Computed values

* orthorhombic Cd3Se2Te3Zn2 [Imm2, No. 44], +2% biaxial strain parallel to (010), zero out-of-plane strain: HLE16 calculated minimum direct band gap 1.414 eV
* Ba2AlNbO6 [Fm-3m], on the lattice of Ba2AlBiO6: QSGW calculated minimum direct band gap 5.580 eV
* trigonal BiF6HgLi [P3, No. 143]: DFT-HSE06 calculated minimum direct band gap 5.497 eV
* tetragonal Br5GaNa4 [I4/m, No. 87]: DFT-HSE06 calculated minimum direct band gap 3.822 eV
* monoclinic SSe3TeZn5 [Cm, No. 8], +2% biaxial strain parallel to (001), zero out-of-plane strain: r²SCAN0 calculated minimum direct band gap 2.853 eV
* tetragonal KLi2RbSe2 [P4mm, No. 99], -3% isotropic strain within the (110) plane: DD-RSH-CAM calculated minimum direct band gap 4.588 eV
* Sc6YGaO12 [R-3]: HSEsol calculated minimum direct band gap 6.233 eV
* orthorhombic BTe [Fmm2, No. 42]: HSE06+D3(BJ) calculated minimum direct band gap 3.153 eV
* 4H-SZn, under an applied pressure of 7.5 GPa: DFT-PBEsol calculated minimum direct band gap 2.480 eV; vs experiment: SZn (4H, P63mc) at ambient pressure: band gap = 3.85 eV
* tetragonal HgTe5Zn4 [I-4m2, No. 119], [100], [001] shear strain component = +3.6%: DFT-HSE06 calculated minimum direct band gap 1.475 eV, strain energy 3.608 meV/atom, shear stress 1.062 GPa
* trigonal Al2GaN3 [P31m, No. 157]: DFT-PBEsol calculated minimum direct band gap 3.307 eV; vs experiment: Al2GaN3 (alloy, P63mc): band gap = 4.87 eV (film, optical transmittance and reflectance)
* tetragonal InN2Sc [I-42d, No. 122], fixed InGaN2 cell: DFT-HSE06 calculated minimum direct band gap 3.989 eV